Simulation summary

orthorhombic YMoN₃ (Ama2), +0.75% equibiaxial strain in (010) / r2SCAN / static dielectric constant ε_0 25.8
fergusonite LuNbO₄ / PBEsol / static dielectric constant ε_0 21.2; vs experimental value: static permittivity 17.4 (ceramic, microwave frequency (GHz))
tetragonal Ba₂MgF₆ (I4/mmm), +1.5% equibiaxial strain in (001), other strain components zero / r2SCAN / static dielectric constant ε_0 15.4
BeTe (P42/mnm) / PBEsol / static dielectric constant ε_0 8.2
rhombohedral K₃BiF₆ (R3) / PBEsol / static dielectric constant ε_0 6.2
Sr4S3Se (P4/mmm), at 0.5 GPa / r2SCAN / static dielectric constant ε_0 10.5
tetragonal Cs₂MgCdAs₂ (P4̄m2) / PBEsol (remark: doubtful) / static dielectric constant ε_0 14.5
monoclinic Sc₂InAlN₄ (C2/m) / PBEsol / static dielectric constant ε_0 42.2
tetragonal SrSiAs₂ (I4̄2d) / PBEsol (remark: doubtful) / static dielectric constant ε_0 19.2
M-type LuTaO₄ / r2SCAN / static dielectric constant ε_0 19.2; vs experimental value: LuTaO4 (M'-type fergusonite, P2/a, P2/c): static permittivity 16.2 (ceramic, 300 K, infrared reflectivity fit)
CdAl2SeTe3 (P1) / r2SCAN / static dielectric constant ε_0 9.4
orthorhombic MgCdSeS (Pmm2) / r2SCAN / static dielectric constant ε_0 30.7
cubic YGaF₆ (Fm3̄m), +2% equibiaxial strain in (001) / r2SCAN / static dielectric constant ε_0 6.0
trigonal MgZn₇O₈ (P3m1), +3% equibiaxial strain in (0001) / r2SCAN / static dielectric constant ε_0 9.2
orthorhombic Na₂Se (Fdd2) / r2SCAN / static dielectric constant ε_0 8.4
orthorhombic Hf₂GeTiO₈ (Cmm2) / r²SCAN+D3(BJ)-ATM / static dielectric constant ε_0 43.1
tetragonal YGa₃N₄ (I4̄2m), same cell size and shape as InGa₃N₄ / r²SCAN+D3(BJ) / static dielectric constant ε_0 10.8
Sn3Ge2SiN8 (R3m) / PBEsol (remark: doubtful) / static dielectric constant ε_0 18.0
tetragonal Ba₂InO₃Br (P4/nmm) / r²SCAN+D3(BJ) / static dielectric constant ε_0 18.8
Mg3Zn3S2Te4 (Cm) / PBEsol (remark: doubtful) / static dielectric constant ε_0 9.7
tetragonal Rb₂CdF₄ (I4/mmm) / PBEsol / static dielectric constant ε_0 16.5
tetragonal GaAsS₄ (I4̄) / PBEsol / static dielectric constant ε_0 9.8
monoclinic ScNbO₄ (C2/m) / PBEsol / static dielectric constant ε_0 22.1
rhombohedral Rb₂K₂BeP₂ (R3m) / r²SCAN+D3(BJ)-ATM / static dielectric constant ε_0 7.8
rhombohedral ZnMg₃S₃Se (R3m), +0.5% equibiaxial strain in (112̄0) / PBEsol / static dielectric constant ε_0 7.7
trigonal MgZn₅O₆ (P3̄m1), uniaxial strain ε = -0.5% along [0001] / PBEsol (remark: doubtful) / static dielectric constant ε_0 22.7
wurtzite BAs (P6₃mc), pressure: 12 GPa / PBEsol / static dielectric constant ε_0 9.7
Mg2Cd2Zn2Se5S (C2) / PBEsol (remark: doubtful) / static dielectric constant ε_0 9.4
rhombohedral LiLuSi₂O₆ (R3̄) / r²SCAN+D3(BJ)-ATM / static dielectric constant ε_0 10.6
tetragonal Na₂AgNbO₄ (I4̄2m) / r2SCAN / static dielectric constant ε_0 6.0
trigonal Ba₃HfTiSnO₉ (P3m1) / r2SCAN / static dielectric constant ε_0 38.3
monoclinic MgY₂F₈ (C2/m), uniaxial strain ε = +1.5% along [010] / r2SCAN / static dielectric constant ε_0 8.5